{"formula": "HP-clinoenstatite MgSiO3", "case": "(100) plane strained biaxially by -1%", "xc": "DD-RSH-CAM", "computed smallest direct gap [eV]": 9.178, "median energy of the optical transitions [eV]": 17.48, "expt.": "unstrained MgSiO3 (enstatite, Pbca): band gap 8.8 eV (300 K, normal-incidence specular reflectance)"}
{"formula": "Ag5Al4", "sg": "P-1", "xc": "EAM (force field)", "shear modulus (Hill average) [GPa]": 28.17, "Young's modulus (Hill average) [GPa]": 77.40, "Poisson's ratio (Hill average)": 0.374, "longitudinal speed of sound in a polycrystal [km/s]": 4.444, "transverse speed of sound in a polycrystal [km/s]": 1.994, "elastic Debye temperature [K]": 261.2}
{"formula": "Zr6TiV3Ag2", "sg": "I4mm", "xc": "SevenNet-l3i5 (machine-learned potential)", "volume [Å³/atom]": 19.2}
{"formula": "CO2 phase III", "case": "(010) plane strained biaxially by +1.5%", "xc": "HSE06+D3", "volume [Å³/atom]": 15.5, "expt.": "unstrained CO2 (Pa-3): volume 14.82 Å³/atom (150 K, diffraction)"}
{"formula": "Ti2FePd9", "sg": "P4/mmm", "case": "shear strain of +4.5% between the [001] and [100] directions", "xc": "PBEsol", "mean distance to the nearest neighbour [Å]": 2.658, "shortest distance from Pd to its first shell of neighbours [Å]": 2.642, "longest distance from Pd to its first shell of neighbours [Å]": 2.824}
{"formula": "Sr2ScO3F", "sg": "P4/nmm", "xc": "WC", "hole mass (harmonic mean over directions) [m_e]": 1.624}
{"formula": "W3MoN4", "sg": "Cm", "xc": "PBEsol", "density of states within about 0.4 eV of the Fermi level [states/eV per atom]": 0.525}
{"formula": "FeB-type MnB", "sg": "Pnma", "case": "+0.75% strain applied along the [010] axis", "xc": "PBEsol", "longest distance from B to its first shell of neighbours [Å]": 1.807, "mean transverse strain [%]": -0.202}
{"formula": "Sn2MnSe3S3", "sg": "Cm", "case": "(001) plane strained biaxially by +1%", "xc": "HISS", "largest spin moment on one atom [μB]": 3.910}
{"formula": "FeCo3Pt", "sg": "P21/m", "case": "at 4 GPa", "xc": "r2SCAN", "net moment [μB/atom]": 1.77}
{"formula": "SrBi2TiO6", "sg": "R3", "xc": "PBEsol", "energy of formation [eV/atom]": -2.18}
{"formula": "Re3Fe7Ni2Pd2", "sg": "P4mm", "case": "cell parameters taken from Mn3Fe7Ni2Pd2", "xc": "PBEsol", "mean distance to the nearest neighbour [Å]": 2.476, "mean distance from the Re site to its 12 nearest neighbours [Å]": 2.538}
{"formula": "HfPdCu", "sg": "I4mm", "case": "-1% biaxial strain in the (110) plane", "xc": "HSE06", "density of states within about 0.2 eV of the Fermi level [states/eV per atom]": 0.282, "mean Fermi velocity [10⁵ m/s]": 6.593, "energy relative to the unstrained cell [meV/atom]": 3.617, "mean in-plane stress, positive in tension [GPa]": -3.730}
{"formula": "Cu4In4Se7S", "sg": "Imm2", "case": "-2.4% strain applied along the [010] axis", "xc": "HSE06", "computed band gap [eV]": 0.73}
{"formula": "TaNb2Ni2Al7", "sg": "Cm", "case": "+3% strain applied along the [010] axis", "xc": "PBEsol", "computed band gap [eV]": 0.00}
{"formula": "Y2SeO6", "sg": "I-42m", "case": "-3% biaxial strain in the (110) plane, other dimensions held", "xc": "LDA", "mean electron mass [m_e]": 0.70}